{"compound": "Sc2Rh4GaAl", "space_group": "P4/mmm", "method": "r2SCAN meta-GGA", "N_3d(EF) of Sc in states/(eV·Sc atom)": 0.13, "N_4d(EF) of Rh in states/(eV·Rh atom)": 0.085, "N_4s(EF) of Ga in states/(eV·Ga atom)": 0.002, "N_4p(EF) of Ga in states/(eV·Ga atom)": 0.13, "N_3p(EF) of Al in states/(eV·Al atom)": 0.12}
{"compound": "LaCoIn4", "space_group": "Pmma", "method": "r2SCAN meta-GGA", "ΔHf [eV/atom]": -0.3}
{"compound": "Sc3HfC2Se2", "space_group": "P3m1", "method": "r2SCAN meta-GGA", "R at λ = 450 nm [%]": 37, "R at λ = 550 nm [%]": 42, "R at λ = 633 nm [%]": 39, "R at λ = 650 nm [%]": 38}
{"compound": "Pd2ZrGa", "space_group": "Pmmn", "method": "r2SCAN meta-GGA", "average Bader volume of Pd [Å^3]": 18.5, "average Bader volume of Zr [Å^3]": 13.1, "average Bader volume of Ga [Å^3]": 15.1}
{"compound": "Pu4MoO10", "space_group": "R-3m", "method": "r2SCAN meta-GGA", "m*_DOS (electrons) [m0]": 11, "Nc at 300 K [per cm³]": 9.7e+20, "energy separation to the next conduction band of the same spin [eV]": 0.00, "hole eff. mass [m0]": 4.9, "hole density-of-states effective mass [m0]": 4.2, "hole effective density of states (Nv) at 300 K [per cm³]": 2.1e+20}
{"compound": "Y3FeZn", "space_group": "C2/m", "method": "r2SCAN meta-GGA", "remark": "metallic, and in good metals electrons carry most of the heat", "bulk modulus divided by modulus of rigidity": 2.68, "longitudinal wave speed cL [km s⁻¹]": 3.86, "transverse speed of sound [km s⁻¹]": 1.93, "average sound velocity [km s⁻¹]": 2.16, "Debye characteristic temperature [K]": 220, "κ_min [W/m·K]": 0.50}
{"compound": "Rb2CeU2Se6", "space_group": "C2/m", "method": "r2SCAN+rVV10", "saturation magnetization [T]": 0.18}
{"compound": "Au6ZnBi", "space_group": "P4/mmm", "method": "r2SCAN meta-GGA", "ε″ (interband, 3 eV)": 7.8, "ε″ (interband, 5 eV)": 5.5}
{"compound": "samarium barium copper oxide (Ba2SmCu3O7)", "space_group": "Pmmm", "method": "r2SCAN meta-GGA", "cell volume per atom [Å3/atom]": 13, "experimental value": "volume = 13.57 Å³/atom (diffraction)"}
{"compound": "C15 titanium diberyllide", "method": "r2SCAN meta-GGA", "average Bader volume of Ti [Å^3]": 11.6, "average Bader volume of Be [Å^3]": 10.8}
{"compound": "Ti3TaZn2", "space_group": "Pmmm", "method": "r2SCAN meta-GGA", "electronic density of states N(EF) with SO coupling [per eV per atom]": 0.73, "atomization energy per atom with SOC [eV/atom]": 4.21}
{"compound": "Gd2Cu2O2SeS", "space_group": "P4mm", "method": "r2SCAN meta-GGA", "EFG Vzz (Cu) [×10²¹ V/m²]": 1.22, "Cu-site field-gradient asymmetry parameter": 0.65, "Cu quadrupolar coupling magnitude [MHz]": 6.48, "maximum copper nuclear quadrupole resonance (NQR) frequency [MHz]": 3.46, "EFG Vzz (O) [×10²¹ V/m²]": 0.95, "O-site field-gradient asymmetry parameter": 0.24}
{"compound": "CaU2O6", "space_group": "Immm", "method": "r2SCAN+U", "net magnetic moment μ [Bohr magnetons per atom]": 0.0}
{"compound": "Sr3MgGa2", "space_group": "P4/mmm", "method": "r2SCAN meta-GGA", "ε″ (interband, 0.5 eV)": 47, "ε″ (interband, 0.75 eV)": 51, "ε″ (interband, 1 eV)": 30, "ε″ (interband, 1.25 eV)": 17, "ε″ (interband, 1.5 eV)": 15, "ε″ (interband, 2 eV)": 11}
{"compound": "Ba2YRhO6", "space_group": "Fm-3m", "method": "r2SCAN meta-GGA", "2p-projected electron count per O site in the occupied bands": 5.0, "occupied O 2p band centre relative to EF [eV]": -2.74}
{"compound": "SrMg2GaSi", "space_group": "I4mm", "method": "r2SCAN meta-GGA", "EFG Vzz (Si) [×10²¹ V/m²]": 1.50, "Si-site field-gradient asymmetry parameter": 0.00}